First-principles data

NaBa2RuO6 [Fm-3m], (110) surface, 11.6 Å film by PBEsol+DMFT => maximum long-time d-shell magnetic moment in the paramagnetic phase 0.879 μB, largest instantaneous d-shell moment m_inst 1.829 μB, mass enhancement m*/m 1.476
rhombohedral Ti3La4O12 [R-3, #148], S_O center (4-fold site), 1/24 substitution by HSE06 hybrid DFT => calculated largest energy gap near the Fermi level 3.387 eV, calculated ε(lowest unoccupied) − ε(highest occupied) 3.387 eV [experiment: undoped Ti3La4O12 (R-3): band gap = 3.95 eV (powder, diffuse reflectance onset)]
tetragonal GaIr2LaGe(100) [P4/nmm, #129], slab thickness = 6.3 Å by HSE06 hybrid DFT (remark: doubtful: it includes the strain energy of another functional's geometry) => surface formation energy 1.48 J m⁻²
VSiGe [P3212] by SCAN (remark: doubtful: it includes the strain energy of another functional's geometry) => formation energy per atom -0.30 eV/atom
rhombohedral Hg2Cd3Se5 [R3m, #160] by Stillinger-Weber (force field) => cell volume per atom 27.9 Å3/atom
monoclinic AlAuS2(110) [P2/c, #13], slab thickness = 15.7 Å by r2SCAN meta-GGA => surface formation energy 0.64 J m⁻²
trigonal Ga2NiRh3(11-20) [P-3m1, #164], slab thickness = 4.2 Å by GGA-PBEsol => calculated bandgap energy 0.00 eV
Ba3SrTa2O9 [P-3m1], S substituting for O (6-fold site), 1 in 27 by GGA-PBEsol => calculated largest energy gap near the Fermi level 3.260 eV, calculated ε(lowest unoccupied) − ε(highest occupied) 3.260 eV
NbW4CrN6 [P-6m2] by r2SCAN meta-GGA (remark: not the ground state) => lattice parameter a 2.883 Å, lattice parameter c 17.05 Å
orthorhombic VMoSe4 [Pmma, #51], Cl_Se center (next to 1 Mo and 2 V), x_Cl = 6.25% by DFT-LDA => electronic density of states near the Fermi level (within about 0.4 eV) 0.540 states/eV per atom, net spin magnetization integrated over the cell 0.000 μB, highest spin moment of any atom 0.000 μB
IrSbS [Pca21], (100) surface, 9.0 Å film by r2SCAN meta-GGA => surface formation energy 1.26 J m⁻²
monoclinic CoMo5Nb6 [C2/m, #12], V_Mo^{×} center (site 2 of 3), supercell of 24 atoms by r²SCAN-L => electronic density of states near the Fermi level (within about 0.4 eV) 0.778 states/eV per atom
monoclinic Cd5S3Se2(010) [Cm, #8], slab thickness = 6.3 Å by r2SCAN meta-GGA => mean nearest-neighbour distance 2.519 Å, film thickness measured between the outermost atomic centers 4.694 Å, shortest interatomic distance d_min 2.467 Å
Sc2PBi [R-3m], Zr substituting for Sc, 1 in 14 by HSE06 hybrid DFT => ΔE_sub 0.55 eV
orthorhombic Al3NiCo2 [Cmmm, #65] by r2SCAN meta-GGA => ρ 6.167 g/cm³, mean nearest-neighbour distance 2.453 Å, Ni–neighbour distance averaged over the 14 closest atoms 2.632 Å
kesterite ZnCu2GeS4, Na_Zn center, 1/4 substitution by GGA-PBEsol => ΔE_sub 0.41 eV
SnTi5, (100)-cut slab, approximately 8 Å thick, with Nb on the outermost Ti sites by r2SCAN meta-GGA => electronic density of states near the Fermi level (within about 0.2 eV) 1.313 states/eV per atom
tetragonal Ni2RhFe [P4/mmm, #123] by PBEsol+DMFT => maximum long-time d-shell magnetic moment in the paramagnetic phase 2.491 μB, largest instantaneous d-shell moment m_inst 2.752 μB
orthorhombic PtCo6Nb5 [Immm, #71] by r2SCAN meta-GGA => calculated bandgap energy 0.00 eV
monoclinic AlNbO4 [C2/m], Hf substituting for Al, 1 in 6 by GW (G0W0 from r²SCAN) => calculated largest energy gap near the Fermi level 3.907 eV, calculated ε(lowest unoccupied) − ε(highest occupied) 1.144 eV
rhombohedral Ni5PtFe2 [R3m, #160] by BEEF-vdW => electronic density of states near the Fermi level (within about 0.4 eV) 1.194 states/eV per atom, degree of spin polarisation around EF -61.51 %, highest spin moment of any atom 2.741 μB
rhombohedral ZnCuIrSr [R3m, #160] by GGA-PBEsol (remark: without LO-TO splitting) => top zone-centre optical mode 245 cm-1
orthorhombic AlCu2Ag(100) [Pmmn, #59], slab thickness = 12.9 Å by GGA-PBEsol => surface formation energy 1.41 J m⁻²
trigonal Ag2Ni3Co5 [P3m1, #156] by r2SCAN meta-GGA => lattice parameter a 2.571 Å, lattice parameter c 21.12 Å